First-principles data

A neutral C self-interstitial in Si6CGe5 in P3m1 (36-atom cell) was studied in LDA, where its DOS within ~0.4 eV of E_F equals 0.132 states/eV per atom.
Within PBE, rock-salt ScP in Fm-3m is found to have a ΔE_f of -1.5 eV/atom. When it is measured, the formation enthalpy is -343 kJ/mol (298 K, Knudsen effusion at 1767-2209 K).
Within LAK, HfTiTa4Nb2C8 in P-1 (remark: doubtful: it includes the strain energy of another functional's geometry) is found to have an energy of mixing ΔE_mix (reference states: TiTa2NbC4 and HfTa2NbC4, both in space group C2/m) of 3.500 meV/atom.
Within rev-vdW-DF2, a (10-10)-oriented surface of AlInO3 in P6_3/mmc (8.5 Å film) (remark: doubtful: it includes the strain energy of another functional's geometry) is found to have a surface energy of 1.1 J m-2.
ScZn2 in I41/amd was studied in PET-OMat-S (machine-learned potential), where its incompressibility equals 71 GPa.
Within PBEsol, In2PSb in R3m is found to have an atomic volume of 30 Å3/atom.
A Hg substitutional on Ga in Li2IrGa in F-43m (1 in 8) was studied in LDA, where its DOS within ~0.4 eV of E_F equals 0.288 states/eV per atom.
NaLiAg8Cl10 in P-1 was studied in PBE, where its atomic volume equals 22 Å3/atom.
Within r2SCAN, YTi2AlN4 in P-42m is found to have a DOS within ~0.4 eV of E_F of 0.455 states/eV per atom.
The (110) surface of YAl2N3 in Cmc21 (5.0 Å film) was studied in PBEsol, where its electron affinity equals 1.8 eV.
An I substitutional on Br in a sheet of Ge2PBr (1 in 8) was studied in PBEsol (remark: doubtful), where its valence band maximum below the vacuum level equals 5.3 eV.
Within r2SCAN, a (100)-oriented surface of molybdenum diphosphide in C2/m (3.7 Å film) is found to have a workfunction of 4.7 eV.
Within r2SCAN, Mo3Ag2 in C2/m is found to have a computed bandgap energy of 0.0 eV.
A (110) surface slab of CoGa (about 12 Å thick, with Al for the outermost Ga) was studied in PBEsol, where its DOS within ~0.2 eV of E_F equals 0.604 states/eV per atom.
NaBaPbReO6 in F-43m was studied in WC, where its ΔE_f equals -1.9 eV/atom.
Within PET-OMat-S (machine-learned potential), Sr2SnBiP2 in P4mm is found to have an incompressibility of 40 GPa.